Computed values

Mn3GaN (manganese gallium nitride) in Pm-3m, +0.5% biaxial strain in the (001) plane by DFT (LDA) → magnetic moment 0.58 μB per atom
V10Ga3Sn3 in P-62m by DFT-PBE → magnetic moment 0.00 μB per atom
EuSnN2 in P3m1, -0.8% biaxial strain in the (0001) plane by DFT (r2SCAN) → magnetic moment 1.66 μB per atom
Sb2RuFeO6 in C2/m by DFT-PBEsol → magnetic moment 0.42 μB per atom
Hf2WVO8 in Cmmm, +2% biaxial strain in the (100) plane by DFT (LDA) → magnetic moment 0.24 μB per atom
Fe5Ni in P-6m2, on the lattice of Ru5Ni by DFT (r2SCAN) → magnetic moment 2.56 μB per atom
CoPdNi2 in C2/m, +2% uniaxial strain along [100] by DFT (r2SCAN) → magnetic moment 0.95 μB per atom
CrHfF6 in Fm-3m by DFT (LDA) → magnetic moment 0.50 μB per atom
CaCu5-type LaCo5 by DFT-PBEsol → magnetic moment 1.16 μB per atom [expt.: saturation moment per atom 1.18 μB (CaCu5 type)]
PbVO3 in P4mm, spins alternating (110) planes by optB86b-vdW → magnetic moment 0.00 μB per atom
Ba3Rh2MnO9 in P63/mmc by PBE+U → magnetic moment 0.00 μB per atom
CdCoO3 in P4/mmm by PBE+U → magnetic moment 0.48 μB per atom
Re4SSeTe6 in P3m1 by DFT-PBEsol (remark: doubtful) → magnetic moment 0.15 μB per atom
B20 manganese monosilicide in P2_13 by DFT-PBE → magnetic moment 0.48 μB per atom [expt.: saturation moment per atom 0.2 μB (below Curie temperature)]
TiCl2 in Fm-3m by DFT (LDA) → magnetic moment 0.67 μB per atom
KNiO2 in I-42d by DFT (LDA) → magnetic moment 0.00 μB per atom
Fe3TlTe3 in P6_3/m, +1.6% uniaxial strain along [0001] by DFT-PBE → magnetic moment 0.89 μB per atom
MnFeSb in P4/nmm by DFT (LDA) → magnetic moment 0.00 μB per atom
CoMgCr4O8 in F-43m by DFT (r2SCAN) (remark: not the ground state) → magnetic moment 1.07 μB per atom
ZnMnTe2 in Pmmm, on the lattice of CdMnTe2 by DFT-PBE → magnetic moment 0.00 μB per atom
B2 PtMn by DFT (r2SCAN) (remark: not the ground state) → magnetic moment 2.29 μB per atom
PdRuFe4 in Cmme by DFT (LDA) → magnetic moment 1.88 μB per atom
SrCuVF7 in C2 by DFT (r2SCAN) → magnetic moment 0.10 μB per atom
Cd3Pr in R-3m, +2% biaxial strain in the (0001) plane, other dimensions held by DFT (LDA) → magnetic moment 0.00 μB per atom
HfTiV2O8 in C222, -1.5% biaxial strain in the (010) plane by DFT-PBE → magnetic moment 0.17 μB per atom
LiLaNi2F8 in I422 by PBE+U → magnetic moment 0.33 μB per atom
CuFeP in P-62m by DFT (LDA) → magnetic moment 0.61 μB per atom
FeCoPtNi in Pmmm, +1% uniaxial strain along [010] by DFT-PBEsol → magnetic moment 1.38 μB per atom [expt.: unstrained FeCoPtNi (alloy, Fm-3m): saturation moment per atom 1.452 μB (50 K, isothermal magnetization)]
YScMn2O6 in P-3m1 by DFT-PBE → magnetic moment 0.78 μB per atom
HfFe6Ge6-type LuMn6Sn6, spins ferromagnetic by DFT (r2SCAN) → magnetic moment 1.36 μB per atom
AuCr2RuO4 in C2/m by DFT-PBE (remark: not the ground state) → magnetic moment 0.93 μB per atom
VBr3, sheet, +1.5% biaxial strain in its plane by hybrid DFT (HSE06) → magnetic moment 0.50 μB per atom